First-principles data

crystal, space group, system, functional, remark, result, lab value
MgTi2Ir3, P4/mmm, -, HISS, -, mean atomic volume 14.8 Å³ per atom, -
hexagonal ditungsten trinitride, -, -, DFT-LDA, -, mean atomic volume 10.7 Å³ per atom, -
ZrNiSi, C2/m, -, SevenNet-0 (machine-learned potential), without LO-TO splitting, ω_max(Γ) 363 cm-1, -
K2InI5, C2, -, r2SCAN+D4, -, formation energy -1.35 eV/atom, -
YScAl2N4, P2/m, -, GW (G0W0 from r2SCAN), -, calculated band gap 1.57 eV, -
SnGe5Se5Te, P3m1, at 1 GPa, r2SCAN meta-GGA, -, mean atomic volume 24.4 Å³ per atom, -
BiSb3SeTe5, R3m, -, optB88-vdW, -, calculated smallest valence-to-conduction band gap at the same k-point 0.145 eV, -
CsTiO6I, P312, "(0001) plane strained biaxially by -3%, remaining dimensions unchanged", r2SCAN meta-GGA, -, low-frequency dielectric constant 9.0, -
LaAsO3, R3m, -, DFT-LDA, doubtful, harmonic mean of the directional hole effective masses 3.611 mₑ, -
Au2Cu2In, C2/m, -, SevenNet-l3i5 (machine-learned potential), -, bulk modulus K 102 GPa, -
lanthanum fluoride selenide (LaSeF), R-3m, -, SevenNet-0 (machine-learned potential), -, C44 10.11 GPa; isotropic Poisson ratio (VRH) 0.368; longitudinal sound velocity vl (polycrystalline) 4.085 km/s; S-wave velocity of the polycrystalline material 1.869 km/s; Debye temperature from elastic wave velocities 213.9 K, -
K5RbAu4BrCl, Imm2, -, mBEEF, -, formation energy -0.94 eV/atom, -
NbPt2, Immm, -, r2SCAN+D3(BJ)+SOC, -, mean atomic volume 15.6 Å³ per atom, volume 15.60 Å³/atom (diffraction)
CdZnHg2STe3, Amm2, "-2.4% biaxial strain in the (001) plane, other dimensions held", r2SCAN meta-GGA, without LO-TO splitting, ω_max(Γ) 252 cm-1, -
ScZrRh2, P4/mmm, -, PBEsol+DMFT, -, largest paramagnetic-state d-shell local moment at long times 0.066 Bohr magnetons; largest instantaneous d-shell magnetic moment 1.211 Bohr magnetons; ratio of the quasiparticle effective mass to the band mass 1.066, -
BaPt2In, R-3m, -, r2SCAN+rVV10, -, mean atomic volume 25.4 Å³ per atom, -
Ba2Cu2STeSe, Cm, +1% equibiaxial strain in (001), r2SCAN+D3(BJ)-ATM, -, mean atomic volume 25.9 Å³ per atom, -
AlIn3P3Sb, Pm, "+2.4% uniaxial strain along [100], other dimensions held", TASK, -, calculated band gap 1.05 eV, -
Ba2LaO3F, P4/nmm, -, r2SCAN+D3(BJ)-ATM, doubtful: it includes the strain energy of another functional's geometry, formation energy -3.34 eV/atom, -
ZnGa2Se2Te2, P1, -, r2SCAN+D3(BJ)-ATM, -, calculated band gap 1.63 eV, -
TiMoPtAl5, Pmm2, -, PBEsol+DMFT, -, largest paramagnetic-state d-shell local moment at long times 0.218 Bohr magnetons; largest instantaneous d-shell magnetic moment 1.713 Bohr magnetons; ratio of the quasiparticle effective mass to the band mass 1.125, -
Sc2RuNi, Fm-3m, -, vdW-DF-C09, -, formation energy -0.60 eV/atom, -
ordered AlAs0.8Sb0.2, I-4m2, "ε = +1% along [001], all other strain components zero", r2SCAN meta-GGA, -, mean NN distance 2.497 Å; minimum distance from Al to its nearest neighbors 2.482 Å; first-shell Al bond distance (max.) 2.626 Å, -
CuHf2Bi3, P-4m2, -, WC, -, density of states within about 0.2 eV of the Fermi energy 0.614 states/eV per atom, -
InSb2O4Br, P4/mmm, -, DFT-LDA, -, wavenumber of the lowest-lying optical phonon at the Brillouin zone centre (negative if imaginary) 63.66 cm-1, -
Al3NPAs, P3m1, -0.5% equibiaxial strain in (11-20), HSE06 hybrid DFT, -, calculated band gap 0.21 eV, -
AlCu, P6/mmm, under uniaxial strain of +1.2% in the [1-100] direction, r2SCAN meta-GGA, "doubtful: the k-mesh, or the interpolation on it, may be too coarse", unit cell dimension c 4.136 Å, -
MnIrRhSn, Pmmm, in the MnCoIrSn lattice, DFT (PBEsol), -, wavenumber of the lowest-lying optical phonon at the Brillouin zone centre (negative if imaginary) 128.0 cm-1, -
ScPdCuGe2, I-4m2, -3.6% equibiaxial strain in (001), HSE06 hybrid DFT, without LO-TO splitting, ω_max(Γ) 311 cm-1, -
LuSc3S4F4, I4mm, +2.25% biaxial strain in the (110) plane, r2SCAN meta-GGA, -, strain energy 8.010 meV/atom; avg. in-plane stress (+ = tension) 3.740 GPa, -
PbGe3Si, Imm2, under uniaxial strain of -1.5% in the [010] direction, r2SCAN meta-GGA, -, density of states within about 0.2 eV of the Fermi energy 0.067 states/eV per atom; strain energy 1.651 meV/atom; uniaxial tensile stress (negative in compression) -1.415 GPa, -
Pd3O4, Cmmm, -, HSE06 hybrid DFT, -, calculated band gap 0.00 eV, -